{"compound": "rhombohedral VNb3N4", "space_group": "R-3m, No. 166", "method": "GGA-PBEsol", "cell length a [angstrom]": 3.048, "lattice constant c [angstrom]": 29.83, "ρ_calc [g/cc]": 8.005, "mean nearest-neighbour (NN) spacing [angstrom]": 2.143, "distance from niobium to the closest atom in its first coordination shell [angstrom]": 2.177, "longest Nb–neighbour distance in the first coordination sphere [angstrom]": 2.184}
{"compound": "trigonal GaB3N2As2", "space_group": "P3m1, No. 156", "method": "PET-OMAD-S (machine-learned potential)", "formation energy [eV per atom]": -0.05}
{"compound": "MnFePt2", "space_group": "Pmmm", "system": "-0.8% uniaxial strain along [010]", "method": "MACE-MPA-0 (machine-learned potential)", "total energy per atom referenced to zero strain [meV/atom]": 0.155, "stress along the uniaxial loading direction (positive for tension) [GPa]": -0.455}
{"compound": "Rh2PtNi", "space_group": "P3m1", "method": "GGA-PBEsol", "remark": "doubtful", "net magnetic moment μ [Bohr magnetons per atom]": 0.25}
{"compound": "hexagonal perovskite rubidium nickel chloride", "system": "uniaxial strain ε = +2% along [0001]", "method": "PBE0", "maximum local spin moment [Bohr magnetons]": 1.649, "experiment": "unstrained RbNiCl3 (hexagonal, P63/mmc): ordered moment = 1.5 μB (for Ni, 4.2 K)"}
{"compound": "orthorhombic Hf3Zr4Ge", "space_group": "Pmm2, No. 25", "system": "at the lattice parameters of Hf3Zr4Sn", "method": "r2SCAN+rVV10", "calculated electronic band gap [eV]": 0.00}
{"compound": "tetragonal Sr2IrNiO6", "space_group": "I4/m, No. 87", "system": "under 16 GPa pressure", "method": "GGA-PBE", "remark": "doubtful", "D(E_F) [states/eV per atom]": 0.323, "spin polarization near the Fermi level [%]": 24.24, "maximum local spin moment [Bohr magnetons]": 1.555}
{"compound": "rhombohedral Li2CdZnP2", "space_group": "R3m, No. 160", "system": "(0001) in-plane biaxial strain of +2%", "method": "GGA-PBEsol", "lowest Γ-point phonon frequency excluding acoustic modes (imaginary reported as negative) [1/cm]": 75.04}
{"compound": "orthorhombic titanium monosilicide (TiSi)", "space_group": "Cmmm, No. 65", "system": "(100) in-plane biaxial strain of -2.4%", "method": "GGA-PBEsol", "remark": "doubtful", "total energy per atom referenced to zero strain [meV/atom]": 8.812}
{"compound": "monoclinic NbW3S4Se4", "space_group": "Pm, No. 6", "method": "DFT-LDA", "formation energy [eV per atom]": -0.89}
{"compound": "tetragonal BST50 (BaSrTi2O6)", "space_group": "P4/mmm, No. 123", "system": "uniaxial strain ε = +1% along [110]", "method": "MACE-MPA-0 (machine-learned potential)", "total energy per atom referenced to zero strain [meV/atom]": 0.882, "stress along the uniaxial loading direction (positive for tension) [GPa]": 2.201}
{"compound": "rhombohedral AgCu3Ni2Sn2", "space_group": "R3m, No. 160", "system": "under 2.5 GPa pressure", "method": "GGA-PBE", "cell length a [angstrom]": 4.342, "lattice constant c [angstrom]": 21.35, "ρ_calc [g/cc]": 9.334, "mean nearest-neighbour (NN) spacing [angstrom]": 2.597, "distance from tin to the closest atom in its first coordination shell [angstrom]": 2.594, "longest Sn–neighbour distance in the first coordination sphere [angstrom]": 3.205}
{"compound": "Lu2AgTl", "space_group": "Fm-3m", "system": "at 4.5 GPa", "method": "optB88-vdW", "D(E) averaged from about 0.2 eV below to about 0.2 eV above E_F [states/eV per atom]": 0.760, "average Fermi velocity [10⁵ m/s]": 2.660}
{"compound": "CdSnSi2O7", "space_group": "C2", "method": "SevenNet-0 (machine-learned potential)", "VRH shear modulus G [GPa]": 56.29, "Hill Young's modulus E_H [GPa]": 149.3, "Poisson's ratio ν_H in the Hill approximation": 0.326, "isotropic aggregate V_P [km/s]": 6.704, "transverse sound velocity v_t of the polycrystalline aggregate [km/s]": 3.403, "Debye temperature Θ_D from the average sound velocity [K]": 490.6}
{"compound": "rhombohedral Bi3SbTe6", "space_group": "R3m, No. 160", "system": "(001) in-plane biaxial strain of +0.5%", "method": "GFN1-xTB (tight binding)", "total energy per atom referenced to zero strain [meV/atom]": 0.262, "average in-plane normal stress (+ tensile, − compressive) [GPa]": 0.276}
{"compound": "InN", "space_group": "P63/mmc", "method": "PET-OMat-S (machine-learned potential)", "cell volume per atom [Å3/atom]": 13.5, "experiment": "InN (P63mc): volume = 15.39 Å³/atom (diffraction)"}
{"compound": "Mg4Zn3O7", "space_group": "R-3m", "method": "optB88-vdW", "electron effective mass m* [m₀]": 0.34}
{"compound": "orthorhombic Ba3HfTi2O9", "space_group": "Pmm2, No. 25", "system": "[010] axis strained by +1.6%, remaining dimensions unchanged", "method": "r²SCAN", "electron effective mass m* [m₀]": 0.88}
{"compound": "HgO", "space_group": "F-43m", "method": "MACE-MPA-0+D3(BJ) (machine-learned potential)", "relative energy E_rel (reference: Pnma structure) [meV/atom]": 122.7}
{"compound": "trigonal Ge3Si", "space_group": "P3m1, No. 156", "method": "GFN1-xTB (tight binding)", "lowest Γ-point phonon frequency excluding acoustic modes (imaginary reported as negative) [1/cm]": 45.04}
{"compound": "orthorhombic zirconium nitride bromide (ZrNBr)", "space_group": "Pmmn, No. 59", "method": "GLLB-SC", "calculated direct gap E_g,dir [eV]": 3.489}
{"compound": "Re2S3Se", "system": "sheet", "method": "LDA+SOC", "remark": "doubtful", "vacuum work function [eV]": 4.56}
{"compound": "trigonal AlGa3N4", "space_group": "P3m1, No. 156", "system": "uniaxial strain ε = -2.25% along [11-20]", "method": "PET-OMAD-S (machine-learned potential)", "lowest Γ-point phonon frequency excluding acoustic modes (imaginary reported as negative) [1/cm]": 99.33}
{"compound": "V6Ni16P7", "space_group": "Fm-3m", "method": "GGA-PBE", "formation energy [eV per atom]": -0.47}